{"formula": "TiSi2O6 (001) surface", "sg": "C2/c, No. 15", "case": "10.1 Å slab", "xc": "WC", "vacuum work function [eV]": 6.9}
{"formula": "ordered Sn0.5Ge1.5NBr", "case": "two-dimensional (2D) nanosheet", "xc": "PBE", "remark": "doubtful", "ionisation energy [eV]": 5.4}
{"formula": "HfO2", "sg": "P-3m1", "xc": "LDA", "V/N [A^3/atom]": 13, "expt.": "HfO2 (P21/c): volume = 11.53 Å³/atom (diffraction)"}
{"formula": "rock-salt BaS (110) surface", "case": "6.7 Å slab", "xc": "revPBE+D3", "ionisation energy [eV]": 2.7, "expt.": "BaS (cubic, Fm-3m): ionisation energy = 4.9 eV (298 K, photoelectric threshold)"}
{"formula": "NiMnF4", "sg": "Cmmm, No. 65", "case": "neutral V_Ni center, 24-atom supercell", "xc": "PBEsol", "net spin magnetic moment per cell [μB]": 12, "largest atomic spin magnetic moment [μB]": 4.014}
{"formula": "orthorhombic tridymite (SiO2)", "sg": "C2221, No. 20", "case": "(110) facet, 4.3 Å slab", "xc": "r2SCAN", "EA [eV]": 2.5, "expt.": "SiO2 (phase not stated): electron affinity = 0.9 eV"}
{"formula": "CdRbBr3", "sg": "Pm-3m, No. 221", "xc": "PET-OMat-S (machine-learned potential)", "V/N [A^3/atom]": 35}
{"formula": "ordered In0.75Al0.25As", "sg": "Pmm2, No. 25", "xc": "PBE", "V/N [A^3/atom]": 28}